## Ag2SnS2Se (Cmc21), (100) surface, 12.2 Å film
DFT-PBEsol results
surface energy: 0.19 J m-2

## Cr2MnTi (F-43m), neutral missing Ti atom (VTi), 32-atom supercell
DFT (r2SCAN) results
remark: doubtful
spin polarization around the Fermi energy: -57.56 %
highest spin magnetic moment among all atomic sites: 2.550 μB

## Ga4Rh5Ti (P4/mmm)
DFT (r2SCAN) results
volume: 13.8 Å3/atom

## AsFeSe (P21/c), (010) surface, 5.8-Å-thick slab
HISS results
computed lowest direct band-gap energy E_dir: 1.510 eV
lab value: bulk AsFeSe (arsenopyrite type, P21/c): band gap = 0.6 eV (ceramic, thermal gap, from resistivity at 600-900 K, resistivity vs temperature)

## Mg2GeO4 (Fd-3m)
SevenNet-0+D3(BJ) (machine-learned potential) results
volume: 10.2 Å3/atom
lab value: volume = 10.01 Å³/atom (diffraction)

## Ga3HfZn3 (R-3m)
OFR2 results
formation energy from the elements: -0.19 eV/atom

## L-FMg2N, (001) surface, 5.0-Å-thick slab
DFT (r2SCAN) results
computed energy gap: 1.94 eV

## ordered Ge0.25Si0.75 (Pmmn), neutral missing Si atom (VSi) (next to 2 Ge and 2 Si), supercell size: 32 atoms, chemical potential limit: Si-rich
hybrid DFT (HSE06) results
remark: doubtful: it includes the strain energy of another functional's geometry
E_form: 3.94 eV

## YZn2Ga2 (P4/nmm), (100) surface, 8.1 Å film
HSE12s results
work function φ: 4.16 eV

## NbW2SnS8 (P3m1), neutral S vacancy (site 4 of 8), 36-atom cell
optB88-vdW results
electronic density of states near the Fermi level (within about 0.4 eV): 0.184 states/eV per atom

## Ti4NbCo5 (P4/mmm)
DFT-PBEsol results
unit cell dimension a: 2.892 Å
cell parameter along the c axis: 15.36 Å
ρ_calc: 7.483 g/cm³
mean nearest-neighbour (NN) spacing: 2.522 Å
minimum interatomic distance: 2.448 Å

## Ag2Nb3 (I4/mmm), (110) surface, 9.5-Å-thick slab
r²SCAN+D3(BJ) results
work function φ: 4.48 eV